Calculated properties

crystal & symmetry & theory & shear modulus of elasticity [GPa] & Young's modulus E [GPa] & measured \\
\hline
MgZn2Se2S & P3m1 & DFT-r2SCAN & 26 & 68 & - \\
SrPb$_{3}$Mn$_{4}$S$_{4}$Br$_{8}$ & No. 6 & r²SCAN+U+rVV10 & 20 & 52 & - \\
Ti$_{2}$B$_{2}$C & No. 194 & DFT-PBEsol & 237 & 546 & - \\
Sc$_{3}$Ge$_{2}$Se$_{3}$ & No. 139 & DFT-PBEsol & 51 & 127 & - \\
CuPd$_{2}$Ir$_{3}$O$_{6}$ & No. 164 & DFT-r2SCAN & 49 & 137 & - \\
2H-MoSe$_{2}$ & No. 194 & r²SCAN+rVV10 & 35 & 85 & - \\
ScAsS & No. 156 & DFT-r2SCAN & 26 & 64 & - \\
Mg$_{4}$InAsSe$_{4}$ & No. 160 & DFT-r2SCAN & 19 & 52 & - \\
ScZr$_{5}$Be$_{2}$B$_{10}$ & No. 38 & DFT-r2SCAN & 210 & 474 & - \\
Cu$_{4}$ZnTa$_{3}$O$_{12}$ & No. 146 & r²SCAN+U & 84 & 218 & - \\
C40 TiSi$_{2}$ & No. 180 & DFT-r2SCAN & 128 & 299 & TiSi2 (Fddd): shear modulus 116.9 GPa (single crystal, Hill average of Nakamura's measured elastic constants), Young's modulus 264 GPa (293 K) \\
Li$_{2}$BeF$_{4}$ & No. 63 & DFT-r2SCAN & 32 & 83 & - \\
BiMgSbTeO8 & C2 & DFT-r2SCAN & 80 & 199 & - \\
Ta$_{2}$W$_{2}$O$_{11}$ & No. 5 & r²SCAN+U & 66 & 178 & - \\
Ni$_{3}$GeO$_{5}$ & No. 162 & r²SCAN+U & 44 & 116 & - \\
Au$_{3}$Si$_{4}$P$_{4}$H & No. 160 & DFT-r2SCAN & 32 & 83 & - \\
BiS$_{2}$ & No. 12 & r²SCAN+rVV10 & 21 & 52 & - \\
Pt$_{2}$S$_{3}$ & No. 166 & r²SCAN+rVV10 & 39 & 95 & - \\
Sc4As3Se & Cmmm & DFT-r2SCAN & 63 & 154 & - \\
Rb$_{3}$KBa$_{4}$Ti$_{4}$Nb$_{4}$O$_{24}$ & No. 160 & DFT-r2SCAN & 35 & 96 & - \\
ordered MgTe$_{0.8}$S$_{0.2}$ & No. 119 & r²SCAN+rVV10 & 14 & 38 & - \\
CdPt$_{3}$O$_{7}$ & No. 148 & DFT-r2SCAN & 25 & 68 & - \\
double perovskite Ca$_{2}$FeOsO$_{6}$ & No. 14 & r²SCAN+U & 85 & 220 & - \\
HoScNi & No. 62 & DFT-r2SCAN & 21 & 57 & - \\
DyMg & No. 221 & DFT-r2SCAN & 22 & 56 & - \\
Sr$_{2}$Ca$_{2}$As$_{2}$O & No. 139 & DFT-r2SCAN & 43 & 103 & - \\
Gd3AsO3 & C2/m & DFT-r2SCAN & 40 & 107 & - \\
Cs2Hf(O2)F4 & C2 & r²SCAN+rVV10 & 9 & 25 & - \\
LaIr3SiB & P-6m2 & DFT-r2SCAN & 101 & 263 & - \\
Ho$_{3}$AsSeS & No. 186 & r²SCAN+rVV10 & 55 & 139 & - \\
NaGdTiMoO6 & P21 & r²SCAN+U & 49 & 135 & - \\
TaNiGa & No. 62 & DFT-r2SCAN & 95 & 247 & - \\